Simulation summary

BaO4Y2 [#227] by HSE06 -> cell volume per atom 17.5 Å³/atom
Nb5Pt3 [Cmmm] by optB88-vdW -> cell volume per atom 17.2 Å³/atom
AlZn [I41/amd] by LDA -> cell volume per atom 14.8 Å³/atom
Pd8SnGe [C2/m] by PBEsol -> cell volume per atom 16.3 Å³/atom
ordered Ba0.8Ca0.2Te [#166] by r²SCAN+D3(BJ) -> cell volume per atom 40.8 Å³/atom
NbRh2W5 [#115] by r²SCAN+SOC -> cell volume per atom 15.7 Å³/atom
CuAu-ordered AlCuS2 by SevenNet-l3i5 (machine-learned potential) -> cell volume per atom 18.7 Å³/atom [expt.: AlCuS2 (I-42d): volume 18.38 Å³/atom (diffraction)]
Ga2InTi [#123] by HSE06 -> cell volume per atom 17.4 Å³/atom
Mo2Si4TaV [#25] by PBEsol -> cell volume per atom 14.4 Å³/atom
SrMg6InGa [P4mm] by r2SCAN -> cell volume per atom 24.6 Å³/atom
F6SrW [#149] by PBEsol -> cell volume per atom 17.1 Å³/atom
Fe2Ge2La [#139] by PET-OMAD-S (machine-learned potential) -> cell volume per atom 16.6 Å³/atom
Pt2Rh [#139] by optB88-vdW -> cell volume per atom 15.2 Å³/atom
KInS [P21/m], +2% biaxial strain in the (001) plane by r2SCAN -> cell volume per atom 31.3 Å³/atom
Al3N4Y [#121] by SevenNet-l3i5 (machine-learned potential) -> cell volume per atom 12.4 Å³/atom
AlBN2 [#156], at a pressure of 10 GPa by r2SCAN -> cell volume per atom 7.9 Å³/atom